{"formula": "CdY2Ag", "sg": "Fm-3m", "xc": "r²SCAN", "density [g/cm³]": 6.621, "mean distance to the nearest neighbour [Å]": 3.189, "lattice constant a [Å]": 7.364, "mean distance from the Cd site to its 8 nearest neighbours [Å]": 3.189}
{"formula": "Cs2RbAsF6", "sg": "No. 225", "case": "+0.8% uniaxial strain along [110]", "xc": "PET-MAD-S 1.6 (machine-learned potential)", "energy relative to the unstrained cell [meV/atom]": 0.105, "uniaxial stress, positive in tension [GPa]": 0.213}
{"formula": "Mg3Y3CuSi2", "sg": "P-62m", "xc": "r²SCAN", "volume [Å³/atom]": 21.2}
{"formula": "Sr2Ca2SiGeO8", "sg": "No. 5", "xc": "GGA-PBEsol", "bulk modulus [GPa]": 93}
{"formula": "cobalt monogermanide", "sg": "No. 62", "case": "-2% biaxial strain in the (010) plane", "xc": "r2SCAN+rVV10+SOC", "volume [Å³/atom]": 12.7}
{"formula": "LiLuZn", "sg": "No. 189", "xc": "r²SCAN", "bulk modulus [GPa]": 50}
{"formula": "Mg3ZnO4", "sg": "R-3m", "case": "-1.5% uniaxial strain along [0001]", "xc": "PET-OMat-S (machine-learned potential)", "energy relative to the unstrained cell [meV/atom]": 2.037, "uniaxial stress, positive in tension [GPa]": -4.398}
{"formula": "CsLiGeF6", "sg": "No. 149", "xc": "r2SCAN+D3(BJ)-ATM", "volume [Å³/atom]": 16.5}
{"formula": "WAl2", "sg": "No. 63", "case": "at 1.5 GPa", "xc": "optB86b-vdW", "density of states within about 0.2 eV of the Fermi level [states/eV per atom]": 0.263}
{"formula": "L21 MnCo2Si", "case": "-0.5% biaxial strain in the (001) plane", "xc": "PBEsol+DMFT", "largest lasting moment of a d shell in the paramagnet [μB]": 3.280, "largest instantaneous moment of a d shell [μB]": 3.484}
{"formula": "NaTl3Br4", "sg": "No. 65", "xc": "LAK", "volume [Å³/atom]": 36.2}
{"formula": "Ge7Si5C2", "sg": "R3m", "xc": "GGA-PBEsol", "elastic Debye temperature [K]": 445.3}
{"formula": "PtNO2F6", "sg": "No. 65", "case": "at 1 GPa", "xc": "r2SCAN+D3(BJ)", "volume [Å³/atom]": 12.2}
{"formula": "Mo3HfCN3", "sg": "No. 99", "xc": "MACE-MPA-0 (machine-learned potential)", "lowest optical phonon at the zone centre (negative if imaginary) [cm⁻¹]": -40.43}
{"formula": "stannite Cu2HgSnS4", "case": "+0.75% biaxial strain in the (001) plane", "xc": "GGA-PBEsol", "remark": "without LO-TO splitting", "highest zone-center phonon frequency [cm-1]": 335}
{"formula": "In3GaAlP5", "sg": "No. 44", "xc": "PET-OMAD-S (machine-learned potential)", "volume [Å³/atom]": 23.2}
{"formula": "ScAgCuAl", "sg": "No. 216", "xc": "rMS-RPBEl", "formation energy [eV/atom]": -0.38}
{"formula": "LaPt2Zn3", "sg": "No. 191", "xc": "PET-MAD-S 1.6 (machine-learned potential)", "volume [Å³/atom]": 18.1}
{"formula": "VWCN", "sg": "No. 38", "xc": "PBEsol+DMFT", "largest lasting moment of a d shell in the paramagnet [μB]": 0.086, "largest instantaneous moment of a d shell [μB]": 1.724, "mass enhancement of the quasiparticles": 1.149}
{"formula": "TiPd3Zn2", "sg": "No. 123", "xc": "MACE-MPA-0 (machine-learned potential)", "volume [Å³/atom]": 15.0}
{"formula": "L10 NiFe", "sg": "No. 123", "case": "+1.5% uniaxial strain along [100]", "xc": "r2SCAN+SOC", "net magnetic moment [μB/atom]": 1.78, "experimental value": "unstrained Fe0.5Ni0.5 (alloy, Fm-3m): saturation moment per atom 1.65 μB (magnetisation)"}
{"formula": "TaRh2Al3", "sg": "No. 123", "xc": "r2SCAN+rVV10+SOC", "volume [Å³/atom]": 14.2}
{"formula": "Nb3MoAl2C2", "sg": "No. 156", "xc": "HSE", "remark": "doubtful: it includes the strain energy of another functional's geometry", "formation energy [eV/atom]": -0.55}
{"formula": "KPN2", "sg": "No. 227", "case": "on the lattice of RbPN2", "xc": "r²SCAN", "remark": "without LO-TO splitting", "highest zone-center phonon frequency [cm-1]": 1289}